monoclinic CaMg5Se6 (space group C2/m, no. 12); DFT-PBEsol (remark: without LO-TO splitting); top optical phonon 314 cm-1
V4MoAl (space group P4/mmm); DFT-HSE06; volume 13.7 Å³/atom
trigonal GaIn3As4 (space group P-3m1, no. 164); r2SCAN+D3(BJ); calculated band gap 0.00 eV; vs lab value: GaIn3As4 (alloy, F-43m): band gap = 0.57 eV (13 K, photoluminescence)
cubic MgTiIrGa (space group F-43m, no. 216); SCAN; volume 14.6 Å³/atom
tetragonal ZrMoSi6 (space group P4/mmm, no. 123); DFT-r2SCAN; density of states within about 0.2 eV of the Fermi level 0.522 states/eV per atom; spin polarisation near the Fermi level -5.60 %; largest spin moment on one atom 0.497 μB
monoclinic OsRuSb4 (space group P2/m, no. 10); OFR2 (remark: doubtful: the gap is so narrow that the bands may be inverted); hole mass (harmonic mean over directions) 0.389 m_e
monoclinic K2TaNbO6 (space group Cm, no. 8); DFT-PBEsol; volume 12.8 Å³/atom
Ti2Ni3 (space group C2/m), on the lattice of Ti2Pt3; SevenNet-l3i5 (machine-learned potential); lowest optical phonon at the zone centre (negative if imaginary) -42.92 cm⁻¹